We ran DD-RSH-CAM on the strontium gallium oxide Sr3Ga2O6 (I4/mmm) and found that its calculated Eg (DD-RSH-CAM) is 4.34 eV.

When Cu2InAlSe4 (I-4) is calculated with DD-RSH-CAM, the calculated Eg (DD-RSH-CAM) is 2.25 eV.

Experimentally, Ga0.25Al0.75N (alloy, wurtzite, P63mc) has a band gap of 5.25 eV (film, 300 K, deep-UV photoluminescence). We ran DD-RSH-CAM on ordered Ga0.25Al0.75N (Pm) and found that its calculated Eg (DD-RSH-CAM) is 5.72 eV.

Measurements on ZnGeN2 (Pna21) find a band gap of 3.2 eV (powder, diffuse reflectance at room temperature). When orthorhombic ZnGeN2 (Pna21) (atoms: as cut) is calculated with DD-RSH-CAM, the calculated Eg (DD-RSH-CAM) is 3.81 eV.

As measured, GeTe2 (phase not stated) has an optical gap of 0.82 eV (film, annealed at 100 °C, partly crystallised, Tauc plot). We ran DD-RSH-CAM on GeTe2 (I-42d) and found that its calculated Eg (DD-RSH-CAM) is 0.85 eV.

As measured, MgSe (F-43m) has a band gap of 4.05 eV (zinc blende, 300 K). We ran DD-RSH-CAM on B3 magnesium selenide and found that its calculated Eg (DD-RSH-CAM) is 4.55 eV.

When Sr3CaN2I2 (Cm) is calculated with DD-RSH-CAM, the calculated Eg (DD-RSH-CAM) is 3.47 eV.

We ran DD-RSH-CAM on NaBa2ReO6 (Fm-3m) and found that its calculated Eg (DD-RSH-CAM) is 4.47 eV.

We ran DD-RSH-CAM on La3CuSiS7 (P63) and found that its calculated Eg (DD-RSH-CAM) is 3.02 eV.

When SrLa2WO7 (P21/c) is calculated with DD-RSH-CAM, the calculated Eg (DD-RSH-CAM) is 5.56 eV.

When sodium hexafluorophosphate (Fm-3m) is calculated with DD-RSH-CAM, the calculated Eg (DD-RSH-CAM) is 15.93 eV.

When cadmium germanium nitride (Pna21) is calculated with DD-RSH-CAM, the calculated Eg (DD-RSH-CAM) is 2.58 eV.

We ran DD-RSH-CAM on ordered Mg0.75Zn0.25O (Pm-3m) and found that its calculated Eg (DD-RSH-CAM) is 6.17 eV.

We ran DD-RSH-CAM on orthorhombic BeSiN2 (Pna21) and found that its calculated Eg (DD-RSH-CAM) is 7.49 eV.

When Nb3Sb5O15 (Pnc2) is calculated with DD-RSH-CAM, the calculated Eg (DD-RSH-CAM) is 3.39 eV.

Experiment gives In0.25Ga0.75N (alloy, wurtzite, P63mc) a band gap of 2.71 eV (film, spectroscopic ellipsometry). When luzonite-type In0.25Ga0.75N is calculated with DD-RSH-CAM, the calculated Eg (DD-RSH-CAM) is 2.41 eV.

We ran DD-RSH-CAM on the cadmium beryllium sulfide Cd3BeS4 (Pmn21) and found that its calculated Eg (DD-RSH-CAM) is 3.34 eV.

When Hg3TeI4 (I-4m2) is calculated with DD-RSH-CAM, the calculated Eg (DD-RSH-CAM) is 1.94 eV.

We ran DD-RSH-CAM on Cu2CdSiSe3S (Cm) and found that its calculated Eg (DD-RSH-CAM) is 2.36 eV.

We ran DD-RSH-CAM on ThHOCl (R-3m) and found that its calculated Eg (DD-RSH-CAM) is 6.40 eV.

When LaP3O9 (C2221) is calculated with DD-RSH-CAM, the calculated Eg (DD-RSH-CAM) is 10.17 eV.

When the rubidium magnesium oxide Rb2MgO2 (Ibam) is calculated with DD-RSH-CAM, the calculated Eg (DD-RSH-CAM) is 6.09 eV.

We ran DD-RSH-CAM on CdZn4O5 (I-4m2) and found that its calculated Eg (DD-RSH-CAM) is 2.97 eV.

We ran DD-RSH-CAM on lithium diphosphate (P-1) and found that its calculated Eg (DD-RSH-CAM) is 10.81 eV.

In experiments on AgInS2 (I-42d), the band gap is 1.9 eV (chalcopyrite, direct, at unspecified low temperature, electroreflectance). When chalcopyrite AgInS2 (I-42d) is calculated with DD-RSH-CAM, the calculated Eg (DD-RSH-CAM) is 2.03 eV.

When the magnesium tin fluoride MgSnF4 (C2) is calculated with DD-RSH-CAM, the calculated Eg (DD-RSH-CAM) is 6.18 eV.

Measurements on Al4C3 (R-3m) find a band gap of 2.3 eV (single crystal, optical absorption). We ran DD-RSH-CAM on rhombohedral aluminium carbide (R-3m) and found that its calculated Eg (DD-RSH-CAM) is 2.32 eV.

We ran DD-RSH-CAM on Pr3Si6N11 (P4bm) (remark: 4f levels left out) and found that its calculated Eg (DD-RSH-CAM) is 4.65 eV.

When Bi2Ga4O9 (Pbam) is measured, the band gap is 2.75 eV (powder). When the bismuth gallium oxide Bi2Ga4O9 (Pbam) is calculated with DD-RSH-CAM, the calculated Eg (DD-RSH-CAM) is 5.16 eV.

We ran DD-RSH-CAM on Na2Mg(CO3)2 (R-3) and found that its calculated Eg (DD-RSH-CAM) is 10.04 eV.

We ran DD-RSH-CAM on antimony(III) oxyfluoride (Pbca) and found that its calculated Eg (DD-RSH-CAM) is 5.62 eV.

We ran DD-RSH-CAM on Ba3Sc2O6 (I4/mmm) and found that its calculated Eg (DD-RSH-CAM) is 4.70 eV.